Simulation summary

At the PBEsol level, In3Al2P4Bi (R3m) shows a formation enthalpy of -0.2 eV/atom.

According to HSE06+D3(BJ), Ga2BiSbSe4Te2 (#8) has a formation enthalpy of -0.4 eV/atom.

According to PBEsol, Ga4AlN4P (#160) has a formation enthalpy of -0.5 eV/atom.

At the rev-vdW-DF2 level, epsilon-InSe (#187) (+2.4% equibiaxial strain in (0001)) shows a volume per atom of 31 Å^3/atom.

According to PET-OMAD-S (machine-learned potential), chalcopyrite AgInSe2 (-4.5% strain along the [110] axis, no transverse cell relaxation) has a strain-induced change in total energy of 13.38 meV atom⁻¹ and an applied uniaxial stress (σ > 0 for tension) of -3.501 GPa.

According to SevenNet-0 (machine-learned potential), Ca2MgSe3 (#164) has a B_0 of 53 GPa.

According to PBE0, Cu2ScAlS4 (#121) has a volume per atom of 20 Å^3/atom.

At the PET-OMAD-S (machine-learned potential) level, SrCaMgPSb (#36) shows a B_0 of 40 GPa.

At the ωB97X level, GaAl2As2Sb (Imm2) shows a calculated smallest direct gap of 6.080 eV.

At the CHGNet 0.3.0 (machine-learned potential) level, La2YMoO6 (P1) (remark: not the ground state) shows a volume per atom of 16 Å^3/atom.

At the PBE0 level, KLa2NbO6 (#12) shows a volume per atom of 16 Å^3/atom.

According to r2SCAN, Ba2TiSnS6 (#225) has a formation enthalpy of -1.5 eV/atom.

At the r2SCAN-L level, CuPtB2 (#119) (under 4.5 GPa pressure) shows a D(E) averaged from about 0.2 eV below to about 0.2 eV above E_F of 0.273 states/eV per atom and a mean carrier speed at the Fermi energy of 7.660 10⁵ m/s.

According to r2SCAN, BeCu2Cl4 (I-42m) has a harmonic mean of the directional hole effective masses of 2.302 m0.

According to LDA, SnSeTe (#164) (+3% biaxial strain parallel to (0001), zero out-of-plane strain) (remark: doubtful) has a D(E) averaged from about 0.2 eV below to about 0.2 eV above E_F of 0.592 states/eV per atom.

In the lab, CuScO2 (P63/mmc) shows a volume of 12.79 Å³/atom (300 K, diffraction). At the PBEsol level, CuScO2 (#12) shows a volume per atom of 13 Å^3/atom.